Ga2BSbAs2 [P3m1], (11-20) surface, 5.8 Å film | HSEsol | ionization energy: 5.39 eV
Pb3SSeTe [P3m1], (11-20) surface, 8.9 Å film | DFT (r2SCAN) | ionization energy: 4.97 eV
zinc-blende AlAs [F-43m], (110) surface, 10.1 Å film | HSE06@PBE | ionization energy: 5.73 eV; vs measured: AlAs (F-43m): ionisation energy 6 eV
rhombohedral Sb$_2$Se$_2$Te [R$\bar{3}$m, #166], 2D sheet, 3 layers | PBEsol+D3 | ionization energy: 5.02 eV
2H-WS$_2$ [P6$_3$/mmc, #194], 2D sheet, 1 layer | r²SCAN+rVV10 | ionization energy: 5.92 eV; vs measured: WS2 (R3m): ionisation energy 5.74 eV (film, 1 layer)
MoSTe, 2D sheet, under +1% of biaxial strain in its plane | DFT (PBEsol) (remark: doubtful) | ionization energy: 4.44 eV
cubic BAs(110) slab, 11.9 Å film | DFT (PBE) | ionization energy: 5.12 eV
tetradymite-type Sb2SeTe2 [R-3m], sheet, 3 layers | hybrid DFT (HSE06) | ionization energy: 4.83 eV
C, Si substituting for C in a sheet, under +3.2% of biaxial strain in its plane, 1 in 32 | DFT (PBE) | ionization energy: 4.62 eV
trigonal ordered Cd$_{0.5}$Hg$_{0.5}$Te(11$\bar{2}$0) slab [P3m1, #156], 9.2 Å film | DFT (r2SCAN) | ionization energy: 5.45 eV
monoclinic ZrO2 [P21/c], (100) surface, 15.2 Å film | DFT (r2SCAN) | ionization energy: 7.54 eV
ilmenite-type LiNbO$_3$(11$\bar{2}$0) slab [R$\bar{3}$, #148], 10.4 Å film | HSE06@PBE | ionization energy: 8.28 eV
trigonal HgZnSSe(11$\bar{2}$0) slab [P3m1, #156], 8.1 Å film | r²SCAN+D4 | ionization energy: 5.89 eV
tetragonal KAgTe(100) slab [P4/nmm, #129], 14.2 Å film | PBE+D3(BJ) | ionization energy: 3.25 eV
orthorhombic HfSiO$_4$(010) slab [Cmmm, #65], 12.9 Å film | DFT-LDA | ionization energy: 7.55 eV
TlIn2P3 [P3m1], (11-20) surface, 8.4 Å film | DFT (PBE) | ionization energy: 5.07 eV